Simulation summary

Na2AgTlF6 in No. 146; DFT (LDA); computed largest Eg near the Fermi energy 1.979 eV; computed energy gap between occupied and unoccupied states 0.307 eV
PbTe2 in No. 205, neutral vacancy on the Te sublattice, 24-site supercell; DFT-HSE06; computed largest Eg near the Fermi energy 0.707 eV; computed energy gap between occupied and unoccupied states 0.707 eV
zinc telluride (ZnTe) in No. 59; DFT-PBEsol; computed largest Eg near the Fermi energy 1.174 eV; computed energy gap between occupied and unoccupied states 1.174 eV; vs expt.: ZnTe (F-43m): band gap 2.26 eV (bulk)
PbBrI in No. 166, neutral Pb interstitial, 24-site supercell; rVV10; computed largest Eg near the Fermi energy 1.331 eV; computed energy gap between occupied and unoccupied states 0.286 eV
Cs3CdCl5 in No. 140, neutral vacancy on the Cs sublattice (8-fold site), 36-site supercell; DFT-r2SCAN; computed largest Eg near the Fermi energy 4.595 eV; computed energy gap between occupied and unoccupied states 0.000 eV
bismuth tetratitanate (Bi2Ti4O11) in No. 2, S atom occupying an O lattice site (site 5 of 6), substitution level 1/22; DSH; computed largest Eg near the Fermi energy 4.242 eV; computed energy gap between occupied and unoccupied states 4.242 eV; vs expt.: undoped Bi2Ti4O11 (monoclinic, C2/c): optical gap 3.24 eV (powder, UV-Vis diffuse reflectance)
ordered Mg0.25Cd0.125Zn0.625O in No. 156, neutral vacancy on the Cd sublattice, 64-site supercell; DFT-HSE06; computed largest Eg near the Fermi energy 1.304 eV; computed energy gap between occupied and unoccupied states 0.096 eV; net spin magnetic moment per cell 2 Bohr magnetons; largest single-site spin moment (m_max) 0.852 Bohr magnetons
zircon scandium vanadate, Pb atom occupying a Sc lattice site, 25% Pb doping; DSH; computed largest Eg near the Fermi energy 1.845 eV; computed energy gap between occupied and unoccupied states 1.249 eV; net spin magnetic moment per cell 1 Bohr magnetons; largest single-site spin moment (m_max) 0.268 Bohr magnetons; vs expt.: undoped ScVO4 (I41/amd): optical gap 3.49 eV (77 K, lowest band of the luminescence excitation spectrum)
InAl4P3Sb2 in Cm; DFT-HSE06; computed largest Eg near the Fermi energy 1.576 eV; computed energy gap between occupied and unoccupied states 1.576 eV
InSeS in No. 14; DFT-HSE06; computed largest Eg near the Fermi energy 2.139 eV; computed energy gap between occupied and unoccupied states 2.139 eV
β-silver aluminate, Ni atom occupying an Al lattice site, substitution level 1/8; DFT (LDA); computed largest Eg near the Fermi energy 0.338 eV; computed energy gap between occupied and unoccupied states 0.338 eV; vs expt.: undoped AgAlO2 (orthorhombic β, Pna21): band gap 2.95 eV
Cs2Ca2PAs in P4mm; DD-r²SCANH; computed largest Eg near the Fermi energy 2.883 eV; computed energy gap between occupied and unoccupied states 2.883 eV